According to GGA-PBEsol, VAu4 (I4/m, #87) (biaxially strained by -2.4% in the (110) plane) has a density of electronic states g(E) within roughly 0.2 eV on either side of the Fermi level of 0.973 states/eV per atom, a degree of spin polarisation around EF of 71.20 % and a highest spin moment of any atom of 1.807 μB. In the lab, unstrained VAu4 (I4/m) shows an ordered moment of 1 μB (for V, pulsed-field magnetization).

According to PBE+rVV10L, ordered Zr0.25Ti0.75Si (Pm, #6) (biaxially strained by +2.4% in the (100) plane) has a density of electronic states g(E) within roughly 0.2 eV on either side of the Fermi level of 0.322 states/eV per atom.

At the LDA level, Mn3Sn (P63/mmc) shows a density of electronic states g(E) within roughly 0.2 eV on either side of the Fermi level of 1.182 states/eV per atom, a degree of spin polarisation around EF of 31.67 % and a highest spin moment of any atom of 1.573 μB. As measured, it has an ordered moment of 3 μB (hexagonal, AB-stacked breathing kagome, for Mn, neutron diffraction).

At the GGA-PBE level, rock-salt chromium mononitride (Fm-3m, #225) (remark: not the ground state) shows a density of electronic states g(E) within roughly 0.2 eV on either side of the Fermi level of 1.218 states/eV per atom, a Fermi-surface average of vF of 2.344 10⁵ m/s, a degree of spin polarisation around EF of 62.27 % and a highest spin moment of any atom of 1.891 μB. Experimentally, it has an ordered moment of 2.4 μB (for Cr, in the orthorhombic phase below the Néel point, by neutron diffraction).